Calculations on Y₂LaNi (P4mm) with r2SCAN meta-GGA (remark: doubtful) yield a product of resistivity and electron mean free path along the c direction of 17.59 10⁻¹⁶ Ω m².

With N12-SX, we obtain for TaRhPt₂ (P4/mmm) a density of states N(E) averaged over approximately EF ± 0.2 eV of 0.171 states/eV per atom and a ⟨vF⟩ of 4.975 10⁵ m/s.

Calculations on BeCu₂SnTe₄ (I4̄2m) with DFT (PBEsol) yield a formation enthalpy of -0.1 eV/atom.

Calculations on hcp Ru (P63/mmc) with r2SCAN meta-GGA yield a Debye temperature ΘD from the average sound velocity of 565.4 K. Measurements on it find a Debye temperature of 600 K (hexagonal, approximate).

With r2SCAN meta-GGA, we obtain for Cu3PS4 (Pmn21) (-1.5% biaxial strain in the (010) plane) a lowest ω_opt(Γ) (< 0 if imaginary) of 67.61 cm⁻¹, an orientationally averaged electronic relative permittivity εr,∞ of 8.684 and a directionally averaged long-wavelength refractive index of 2.947.

Calculations on CrPd2Ni3P3 (Amm2) with rMS-RPBEl yield a mean atomic volume of 12 Å3/atom.

With r2SCAN+rVV10, we obtain for tetradymite-type Sb₂SeTe₂ a calculated direct band gap of 0.154 eV. Experiment gives it a band gap of 0.34 eV (296 K, optical transmission).

With DFT (PBEsol), we obtain for Mg₂PdO₄ (Cmmm) (remark: without LO-TO splitting) a highest Γ-point phonon frequency of 594 cm⁻¹.

Calculations on beta-ruthenium tetraphosphide with r2SCAN+D3(BJ)-ATM yield a mean atomic volume of 15 Å3/atom. As measured, it has a volume of 15.44 Å³/atom (diffraction).

With HISS, we obtain for ordered In₀.₂₅Al₀.₇₅P₀.₅Sb₀.₅ (P3m1) an electron band mass of 0.23 m₀.

With r2SCAN meta-GGA, we obtain for Sc₃Pt₂Al (Immm) (-1% equibiaxial strain in (001)) a mean atomic volume of 19 Å3/atom.

With HSE06+D3, we obtain for silicon(IV) bromide (I4̄2m) a mean atomic volume of 38 Å3/atom. As measured, SiBr4 (P21/c) has a volume of 33.91 Å³/atom (147 K, diffraction).

With WC, we obtain for AlAgZn (P6̄m2) (in the MgAgZn lattice) a calculated energy gap of 0.0 eV.

With HISS+SOC, we obtain for MgSnBr₆ (R3̄) (+3% equibiaxial strain in (0001)) a calculated energy gap of 2.7 eV.

Calculations on Ag₄Au₂In (Cm) with vdW-DF2 yield a formation enthalpy of -0.1 eV/atom.

With PET-MAD-S 1.6 (machine-learned potential), we obtain for CaAuAs (P63mc) (remark: doubtful) a formation enthalpy of -1.0 eV/atom.